DFT results

Within revPBE0, a neutral vacancy on the Ga sublattice (VGa) (5-fold site) in Ga2Mg3O6 [R3m] (33-atom supercell) is found to have a computed largest energy gap near the Fermi level of 2.102 eV, a computed highest occupied to lowest unoccupied eigenvalue gap of 1.071 eV, a total magnetic moment per cell of 3 Bohr magnetons and a maximum local spin moment of 0.678 Bohr magnetons.
Pd substituting for Li (PdLi) in AgBa2LiP2 [P-6m2] (substitution level 1/4) was studied in DFT-HSE06, where its computed largest energy gap near the Fermi level equals 0.795 eV and its computed highest occupied to lowest unoccupied eigenvalue gap equals 0.000 eV.
Au substituting for Mg in MgGeAs2 [I-42d] (1 in 8) was studied in HLE17, where its computed largest energy gap near the Fermi level equals 0.499 eV and its computed highest occupied to lowest unoccupied eigenvalue gap equals 0.000 eV.
A neutral vacancy on the Ga sublattice (VGa) (site 1 of 3) in ordered CuGa0.75Al0.25O2 [P2/m] (32-atom supercell) was studied in DFT-HSE06, where its computed largest energy gap near the Fermi level equals 1.268 eV, its computed highest occupied to lowest unoccupied eigenvalue gap equals 0.000 eV, its total magnetic moment per cell equals 3 Bohr magnetons and its maximum local spin moment equals 0.284 Bohr magnetons.
Within DFT-HSE06, a neutral native S interstitial (S_i) in AlCrLa3S7 [P6_3] (24-atom supercell) (remark: doubtful) is found to have a computed largest energy gap near the Fermi level of 1.654 eV.
Within HISS, BaH2Ni3V2O10 [R-3m] (remark: not the ground state) is found to have a computed largest energy gap near the Fermi level of 4.522 eV, a computed highest occupied to lowest unoccupied eigenvalue gap of 4.522 eV and a maximum local spin moment of 1.749 Bohr magnetons.
Within DFT-HSE06, In substituting for Hg (InHg) in mercury(II) sulfide [P4_2/mnm] (substitution level 1/16) is found to have a computed largest energy gap near the Fermi level of 0.472 eV and a computed highest occupied to lowest unoccupied eigenvalue gap of 0.000 eV. Experimentally, undoped HgS (P3121) has a band gap of 2.0 eV (red form).
ordered Sn0.5GeSi1.5N4 [R3m] was studied in CAM-B3LYP+SOC, where its computed largest energy gap near the Fermi level equals 6.912 eV and its computed highest occupied to lowest unoccupied eigenvalue gap equals 6.912 eV.
S substituting for O (site 8 of 8) in MgCd3Zn4O8 [Pm] (1 in 16) was studied in GW (G0W0@PBE), where its computed largest energy gap near the Fermi level equals 1.353 eV and its computed highest occupied to lowest unoccupied eigenvalue gap equals 1.353 eV.
Br substituting for Cl (BrCl) in Sr2HFCl2 [P-4m2] (substitution level 1/16) was studied in mBEEF, where its computed largest energy gap near the Fermi level equals 5.275 eV and its computed highest occupied to lowest unoccupied eigenvalue gap equals 5.275 eV.
Within DFT-HSE06, a neutral F vacancy in NaNiSO4F [C2/c] (32-atom cell) (remark: not the ground state; doubtful) is found to have a computed largest energy gap near the Fermi level of 2.566 eV.
In substituting for Hf (InHf) in SnHfO4 [I-4m2] (substitution level 1/5) was studied in GAM, where its computed largest energy gap near the Fermi level equals 2.684 eV and its computed highest occupied to lowest unoccupied eigenvalue gap equals 0.000 eV.
Within HSEsol, N substituting for O (NO) (site 3 of 4) in Ti2ZrCaO7 [C2] (substitution level 1/21) (remark: doubtful) is found to have a computed largest energy gap near the Fermi level of 2.322 eV.
Within RS-DDH, a neutral vacancy on the Te sublattice (VTe) in RhTe6Cl3 [R-3c] (40-atom supercell) is found to have a computed largest energy gap near the Fermi level of 1.568 eV and a computed highest occupied to lowest unoccupied eigenvalue gap of 1.568 eV.
Within DFT-HSE06, Nb substituting for Bi (NbBi) in monoclinic TaBiBa2O6 (substitution level 1/4) is found to have a computed largest energy gap near the Fermi level of 1.386 eV, a computed highest occupied to lowest unoccupied eigenvalue gap of 1.278 eV, a total magnetic moment per cell of 2 Bohr magnetons and a maximum local spin moment of 1.390 Bohr magnetons. Measurements on TaBiBa2O6 (R-3) find a band gap of 3.2 eV (film, 40 nm, optical absorption).
rhombohedral perovskite potassium metaniobate was studied in r2SCAN50, where its computed largest energy gap near the Fermi level equals 6.861 eV and its computed highest occupied to lowest unoccupied eigenvalue gap equals 6.861 eV.
A neutral As vacancy (site 1 of 4) in Ga3Al2PAs4 [P1] (30-atom cell) was studied in N12-SX (remark: doubtful: a hybrid seldom loses a moment, so this one has probably kept a false state from its start), where its computed largest energy gap near the Fermi level equals 0.838 eV, its computed highest occupied to lowest unoccupied eigenvalue gap equals 0.000 eV, its total magnetic moment per cell equals 0.000 Bohr magnetons and its maximum local spin moment equals 0.000 Bohr magnetons.
Within DFT-HSE06, Be substituting for Al (site 2 of 2) in CaAl2O4 [P21/m] (1 in 8) is found to have a computed largest energy gap near the Fermi level of 6.402 eV, a computed highest occupied to lowest unoccupied eigenvalue gap of 0.000 eV and a maximum local spin moment of 0.390 Bohr magnetons.
Ge substituting for Ga (GeGa) in GaCd2AgTe4 [I-42m] (substitution level 1/4) was studied in DFT-HSE06, where its computed largest energy gap near the Fermi level equals 0.646 eV and its computed highest occupied to lowest unoccupied eigenvalue gap equals 0.000 eV.
A neutral vacancy on the As sublattice (VAs) (site 2 of 4) in Ga3PAs2 [Pm] (24-atom supercell) was studied in DFT-HSE06, where its computed largest energy gap near the Fermi level equals 0.354 eV and its computed highest occupied to lowest unoccupied eigenvalue gap equals 0.000 eV.
Sn substituting for Ge (SnGe) in CdAg2GeS4 [Pna2_1] (substitution level 1/4) was studied in DFT-HSE06, where its computed largest energy gap near the Fermi level equals 1.904 eV and its computed highest occupied to lowest unoccupied eigenvalue gap equals 1.904 eV. In experiments on undoped CdAg2GeS4 (Pna21), the band gap is 2.32 eV (UV/vis/NIR diffuse reflectance).
Within DFT-r2SCAN, a neutral S vacancy (site 2 of 3) in In2Ga2S5Se [C2] (30-atom cell) is found to have a computed largest energy gap near the Fermi level of 0.361 eV and a computed highest occupied to lowest unoccupied eigenvalue gap of 0.000 eV.
Within r2SCAN+rVV10, Mg substituting for Cu (MgCu) in ZnCu2GeS3Te [Cm] (substitution level 1/8) is found to have a computed largest energy gap near the Fermi level of 0.271 eV and a computed highest occupied to lowest unoccupied eigenvalue gap of 0.000 eV.
Ga substituting for Te (GaTe) in beta-tellurium(VI) oxide (substitution level 1/8) was studied in vdW-DF2, where its computed largest energy gap near the Fermi level equals 0.672 eV and its computed highest occupied to lowest unoccupied eigenvalue gap equals 0.000 eV. In the lab, undoped TeO3 (R-3c) shows a band gap of 3.1 eV (reanalysis of a published diffuse reflectance spectrum).
Within DFT-HSE06, a neutral Se interstitial in Cd3Se2Te [I-4m2] (30-atom cell) is found to have a computed largest energy gap near the Fermi level of 1.404 eV and a computed highest occupied to lowest unoccupied eigenvalue gap of 1.404 eV.
A neutral vacancy on the Ge sublattice (VGe) in In2GeSiO7 [Cm] (44-atom supercell) was studied in DFT-HSE06, where its computed largest energy gap near the Fermi level equals 2.791 eV, its computed highest occupied to lowest unoccupied eigenvalue gap equals 2.791 eV, its total magnetic moment per cell equals 4 Bohr magnetons and its maximum local spin moment equals 0.933 Bohr magnetons.
A neutral vacancy on the Al sublattice (VAl) (site 2 of 2) in Sn3Al2Zn3N8 [P-4] (32-atom supercell) was studied in DFT-HSE06 (remark: doubtful: the cell, or its vacuum, may be too small for this result), where its computed largest energy gap near the Fermi level equals 1.210 eV and its computed highest occupied to lowest unoccupied eigenvalue gap equals 0.000 eV.
zinc(II) bromide [I-42d] was studied in PBE0, where its computed largest energy gap near the Fermi level equals 5.302 eV and its computed highest occupied to lowest unoccupied eigenvalue gap equals 5.302 eV.
Zr substituting for Ca in CaWO4 [C2/c] (1 in 4) was studied in DFT-HSE06 (remark: doubtful: the moment doesn't fit the electron count, so bands are partly filled on this k-mesh), where its computed largest energy gap near the Fermi level equals 3.076 eV, its computed highest occupied to lowest unoccupied eigenvalue gap equals 0.000 eV, its total magnetic moment per cell equals 1.5 Bohr magnetons and its maximum local spin moment equals 0.774 Bohr magnetons.
Zn3Hg2CdS6 [P3m1] was studied in DFT-PBEsol, where its computed largest energy gap near the Fermi level equals 0.359 eV and its computed highest occupied to lowest unoccupied eigenvalue gap equals 0.359 eV.
Within HISS, Ti substituting for vanadium (Ti_V) (site 1 of 2) in ZrV2MgO6 [R3] (substitution level 1/8) (remark: doubtful) is found to have a computed largest energy gap near the Fermi level of 2.500 eV.
Within DD-r2SCANH, a neutral S vacancy in ZnIn2SSe3 [P1] (35-atom cell) is found to have a computed largest energy gap near the Fermi level of 2.617 eV and a computed highest occupied to lowest unoccupied eigenvalue gap of 2.617 eV.